DFT results

DFT (r2SCAN) run on In3Cu4Au in P3m1, trigonal finished: mean atomic volume = 17.2 Å³/atom
DFT (r2SCAN) run on Ga3In3PAs5 in R3, rhombohedral, +0.5% uniaxial strain along [0001] finished: length of lattice vector a = 7.135 Å, unit cell dimension c = 20.58 Å, crystallographic density Dx = 5.267 g/cm^3, average nearest-neighbour interatomic distance = 2.496 Å, shortest P–neighbor distance in the first coordination shell = 2.440 Å, longest P–neighbour distance in the first coordination sphere = 2.588 Å
DFT-PBEsol run on MgCd2Ni2O5 in Cm finished: average DOS within approximately ±0.2 eV of the Fermi level = 0.309 states/eV per atom, spin polarization P close to the Fermi level = -36.00 %, maximum site-projected spin moment = 1.216 μ_B
rSCAN run on GaAlSSe2 in Pmm2, orthorhombic (remark: doubtful: it includes the strain energy of another functional's geometry) finished: heat of formation = -0.89 eV/atom
MS2 run on TaBiBa2O6 in C2/m, monoclinic finished: calculated energy gap = 2.53 eV [experiment: TaBiBa2O6 (R-3): band gap = 3.2 eV (film, 40 nm, optical absorption)]
SevenNet-0 (machine-learned potential) run on MnMgSi in P4/nmm, tetragonal (remark: doubtful: it relaxed to a cell whose proportions differ from the given one's by over 8%) finished: VRH shear modulus G = 17.77 GPa, Hill Young's modulus EH = 49.52 GPa, elastic constant C11 = 99.99 GPa, elastic constant C12 = 41.83 GPa, elastic constant C13 = 83.25 GPa, elastic constant C33 = 157.6 GPa
hybrid DFT (HSE06) run on MoNb3Hf2C4 in P3m1, trigonal (remark: doubtful: the average over energy may be far from the value at the Fermi level itself, and can even change the other way) finished: average DOS within approximately ±0.2 eV of the Fermi level = 0.431 states/eV per atom
hybrid DFT (HSE06) run on Nb4Mn4Ni4GaSi3 in P-43m finished: average DOS within approximately ±0.4 eV of the Fermi level = 0.639 states/eV per atom, spin polarization P close to the Fermi level = -66.32 %, maximum site-projected spin moment = 3.455 μ_B